- Ra2SrCaBr8 (C2/m): PBEsol bulk modulus 29 GPa
- MgZnGeSiP4 (I-4): SevenNet-l3i5 (machine-learned potential) bulk modulus 70 GPa
- trigonal SrPb₂S₃ (P-3m1): PET-MAD-S 1.6 (machine-learned potential) bulk modulus 54 GPa
- orthorhombic GaAlSe₂ (Pnma): PET-OMat-S (machine-learned potential) bulk modulus 21 GPa
- monoclinic Rb₂YScSe₃S (Pm): PBEsol bulk modulus 43 GPa
- monoclinic MgCuGaSe₃ (Cm): PET-MAD-S 1.6 (machine-learned potential) bulk modulus 57 GPa
- AuAsS2 (P-1): r2SCAN bulk modulus 25 GPa
- hexagonal MnTe₂ (P6₃/mmc): LDA (remark: not the ground state) bulk modulus 36 GPa [experiment: MnTe2 (Pa-3): bulk modulus 34.6 GPa (high-pressure neutron powder diffraction)]
- rhombohedral Y₂SiSe (R-3m): PBEsol bulk modulus 73 GPa
- orthorhombic FrK₃Br₄ (Cmmm): PBEsol bulk modulus 14 GPa
- tetragonal MgSc₂ZrO (P4/mmm): PBEsol bulk modulus 103 GPa
- trigonal Sc₃As₂S (P-3m1): HSE06 bulk modulus 95 GPa
- tetragonal Hf₂MoSb (P4/mmm): PBEsol bulk modulus 149 GPa
- orthorhombic Ru₅Ga (Cmmm): MACE-MPA-0 (machine-learned potential) bulk modulus 240 GPa
- half-Heusler LiAlGe: AM05 bulk modulus 60 GPa
- tetragonal CaCu₂Ag₂ (I4/mmm): PET-OMat-S (machine-learned potential) bulk modulus 67 GPa